Calculated properties

When Li3PSe4 (I-42m) is calculated with SevenNet-0+D3(BJ) (machine-learned potential), the volume is 22.1 Å³ per atom.
When wurtzite HgS (P63mc) is calculated with WC, the volume is 25.8 Å³ per atom. In the lab, HgS (F-43m) shows a volume of 25.05 Å³/atom (diffraction).
When tetragonal SnSiO4 (I4_1/amd, no. 141) is calculated with SevenNet-0 (machine-learned potential), the volume is 11.1 Å³ per atom.
When orthorhombic tantalum oxide Ta2O5 (Cmmm, no. 65) is calculated with DFT-LDA, the volume is 13.6 Å³ per atom. Measurements on Ta2O5 (Pmmm) find a volume of 12.73 Å³/atom (diffraction).
We ran GGA-PBE on cubic lanthanum yttrium nitride La3YN4 (Pm-3m, no. 221) and found that its volume is 17.8 Å³ per atom.
We ran GGA-PBE on trigonal SnSi3C4 (P3m1, no. 156) and found that its volume is 11.9 Å³ per atom.
When hexagonal tantalum vanadium nitride Ta2VN3 (P-6, no. 174) is calculated with PET-OMAD-S (machine-learned potential), the volume is 10.5 Å³ per atom.
We ran PBE+U on spinel MgRh2O4 (Fd-3m, no. 227) and found that its volume is 11.5 Å³ per atom. Experimentally, MgRh2O4 (Fd-3m) has a volume of 11.08 Å³/atom (diffraction).
We ran PET-OMAD-S (machine-learned potential) on NaCuMoN2 (P-4m2) and found that its volume is 14.4 Å³ per atom.
We ran GGA-PBEsol on orthorhombic indium iodide InI (Cmcm, no. 63) and found that its volume is 34.7 Å³ per atom. In experiments on it, the volume is 37.35 Å³/atom (diffraction).
When AlIn2P2As (Cm) is calculated with GGA-PBE, the volume is 25.6 Å³ per atom.
We ran GGA-PBEsol on cubic Ag2O (Pn-3m) and found that its volume is 17.4 Å³ per atom. Experiment gives it a volume of 17.50 Å³/atom (diffraction).
We ran PET-MAD-S 1.6 (machine-learned potential) on PtAuBiSn (P3m1) and found that its volume is 23.3 Å³ per atom.
When rhombohedral Co4Si3Ge (R3, no. 146) is calculated with SevenNet-l3i5+D3(BJ) (machine-learned potential), the volume is 10.9 Å³ per atom.
When cubic Cs2AgSbCl6 is calculated with DFT-LDA, the volume is 28.0 Å³ per atom. Experimentally, it has a volume of 30.32 Å³/atom (213 K, diffraction).
We ran GFN1-xTB (tight binding) on monoclinic GeSi5 (C2/m, no. 12) and found that its volume is 22.4 Å³ per atom.
We ran GGA-PBE on SnSi2O6 (C2) and found that its volume is 14.8 Å³ per atom.
We ran DFT-LDA on Cs6O2ICl (P-6m2) and found that its volume is 33.7 Å³ per atom.
When tetragonal Mg2SO (P4/mmm, no. 123) is calculated with PBE+D3(BJ), the volume is 13.9 Å³ per atom.
We ran GGA-PBE on SrPb (Cmcm) and found that its volume is 37.5 Å³ per atom. In the lab, it shows a volume of 35.66 Å³/atom (diffraction).
We ran MACE-MPA-0 (machine-learned potential) on La8SnPb5 (I-4) and found that its volume is 34.4 Å³ per atom.
When tetragonal aluminum gallium arsenide AlGaAs2 (P4/mmm, no. 123) is calculated with r²SCAN, the volume is 18.6 Å³ per atom.
We ran GGA-PBEsol on Pb5Se4Te (R-3m) and found that its volume is 29.4 Å³ per atom.
When trigonal tantalum nitride Ta2N (P-31m, no. 162) is calculated with r²SCAN, the volume is 13.3 Å³ per atom.